Computed values

When ZrRhPdAu in #47 is calculated with r2SCAN, the energy of formation is -0.76 eV per atom.
We ran PET-OMat-S (machine-learned potential) on Pb4SSe2Te in P-4m2 (remark: without LO-TO splitting) and found that its top optical phonon is 196 cm⁻¹.
We ran LDA (VWN) on Ta2Sn in #194 (lattice parameters set to Ta2Al values) and found that its density of states within about 0.2 eV of the Fermi level is 0.742 states/eV per atom.
We ran r2SCAN on Pd2MgCu3 in #123 (lattice parameters set to Pd2AgCu3 values) (remark: without LO-TO splitting) and found that its top optical phonon is 278 cm⁻¹.
When Ba2BiNbO6 in C2/m (+1.6% uniaxial strain along [001], other dimensions held) is calculated with TASK, the calculated band gap is 2.79 eV. In the lab, Ba2BiNbO6 (double perovskite, R-3) shows a band gap of 2.8 eV (film, 300 K, UV-vis-NIR absorption).
We ran HSE06 on Zr2GeTiO8 in #82 and found that its calculated band gap is 4.91 eV.
When Al3GaSnSb2Te in Cm is calculated with PET-OMAD-S (machine-learned potential), the volume is 29.4 Å³ per atom.
When HfZr2SSe5 in Cm is calculated with rVV10, the bulk modulus is 36 GPa.
When Ga6AlAsSb6 in #44 (uniaxially strained by +1% along [100], zero transverse strain) is calculated with PBEsol (remark: without LO-TO splitting), the top optical phonon is 317 cm⁻¹.
When half-Heusler DyPdBi is calculated with PBEsol (remark: not the ground state), the lattice constant a is 6.648 Å, the density is 10.81 g/cm³ and the mean distance to the nearest neighbour is 2.878 Å. As measured, DyPdBi (F-43m) has a = 6.63 Å (half-Heusler, MgAgAs-type (C1b), powder X-ray diffraction).
When wurtzite boron nitride is calculated with DD-r²SCANH, the calculated band gap is 7.42 eV. Measurements on BN (hexagonal (α-BN), P63/mmc) find a band gap of 6.0 eV (approximate).
When Ti2WAl in #123 is calculated with PBEsol, the elastic Debye temperature is 415.0 K.